Simulation summary

scandium indium oxide ScIn₃O₆ (P-3m1), -1.6% uniaxial strain along [11-20] | DFT (PBE) | atomic volume: 13.6 Å3/atom
ZrTiO4 (I-4m2) | DFT (PBE) | calculated lowest direct bandgap: 2.477 eV; vs observed: ZrTiO4 (alloy, Pbcn): band gap = 3.65 eV (diffuse reflectance at room temperature)
D023 Al₃Zr | WC | density of states within about 0.2 eV of the Fermi energy: 0.269 states/eV per atom
ZrSiC₂ (P6₃mc) | DFT (PBEsol) | electron band mass: 0.47 mₑ
hafnium titanium aluminum nitride HfTi₃AlN₃ (P-3m1) | HSE06 hybrid DFT | calculated E_gap: 0.00 eV
Pd-Ni compound PdNi₃ (P4/mmm) | PW91 | atomic volume: 12.1 Å3/atom
In3Ag5S4 (Cm), at 1 GPa | DFT (PBEsol) | cell parameter a: 8.405 Å | lattice parameter b: 7.004 Å | unit cell dimension c: 10.14 Å | theoretical density: 5.797 g/cm3 | ⟨d_NN⟩: 2.431 Å | minimum first-shell distance around S: 2.342 Å
strontium hafnium zirconium oxide Sr₃HfZr₂O₉ (P4/mmm), on the lattice of Sr3HfTi2O9 | HSE06 hybrid DFT | calculated lowest direct bandgap: 5.374 eV
La₂O₂Te (I4/mmm) | PBE+D3 | calculated E_gap: 1.94 eV
In3AlAs4 (Cm), -1% biaxial strain in the (001) plane | DFT (PBEsol) | longest In bond length in the first coordination shell: 2.652 Å | ε_zz (z normal to the (001) plane): 0.927 %
lanthanum titanium manganese oxide La₂TiMnO₆ (Fm-3m) | DFT (PBEsol) | density of states within about 0.2 eV of the Fermi energy: 0.285 states/eV per atom | spin polarization near the Fermi level: -94.55 % | maximum site-projected spin moment: 1.129 μB
barium zirconium titanium oxide Ba₂ZrTiO₆ (P4/mmm), at 16 GPa | DFT (PBE) | calculated E_gap: 2.09 eV; vs observed: Ba2ZrTiO6 (alloy, Pm-3m) at ambient pressure: band gap = 3.3 eV (diffuse reflectance)
BiRuO3 (R3c), at 5 GPa | AM05 | density of states within about 0.2 eV of the Fermi energy: 0.578 states/eV per atom
In-Ga-Bi compound InGaBi₂ (R3m), on the lattice of InGaSb2 | DFT (PBE) | ⟨d_NN⟩: 2.744 Å | average Bi-site bond length (4 nearest neighbors): 2.787 Å
Hg4SSeTe2 (P3m1) | Stillinger-Weber (force field) | atomic volume: 29.9 Å3/atom
VMoN2 (P-6m2) | r2SCAN meta-GGA | density of states within about 0.2 eV of the Fermi energy: 0.537 states/eV per atom
hafnium tin sulfide HfSnS₄ (P3m1) | r2SCAN+rVV10 | orientationally averaged effective hole mass (harmonic average): 0.930 mₑ
tetragonal WSi2 (I4/mmm), -1.5% biaxial strain in the (001) plane | DFT-LDA | calculated E_gap: 0.00 eV; vs observed: WSi2 (hexagonal, P6222): band gap = 0.4 eV (film, from temperature dependence of resistivity, resistivity versus temperature)
Tl₄AsF (R-3m), +3% uniaxial strain along [11-20], other dimensions held | DFT (PBEsol) | ⟨d_NN⟩: 2.688 Å | minimum first-shell distance around Tl: 2.477 Å | longest Tl bond length in the first coordination shell: 3.183 Å
awaruite (FeNi₃) | DFT (PBE) | formation energy from the elements: -0.09 eV/atom
Sn₂Zn₄SiGeN₈ (P1), -2% biaxial strain in the (001) plane | r2SCAN meta-GGA | orientationally averaged effective hole mass (harmonic average): 0.502 mₑ
HfTiSe4 (R-3m), at 6 GPa | rev-vdW-DF2 | density of states within about 0.2 eV of the Fermi energy: 0.530 states/eV per atom
HgZnTe2 (P3m1), P3m1 order with 33% unlike pairs | DFT (PBE) | cell parameter a: 4.537 Å | unit cell dimension c: 22.31 Å | theoretical density: 6.529 g/cm3 | ⟨d_NN⟩: 2.742 Å
InBNAs (P3m1) | DFT-LDA | elastic stiffness c44: 44.10 GPa | Poisson's ratio ν_H in the Hill approximation: 0.267 | longitudinal wave velocity of the polycrystalline aggregate: 5.990 km s⁻¹ | v_t (polycrystal): 3.375 km s⁻¹ | θ_D from the mean sound velocity: 458.6 K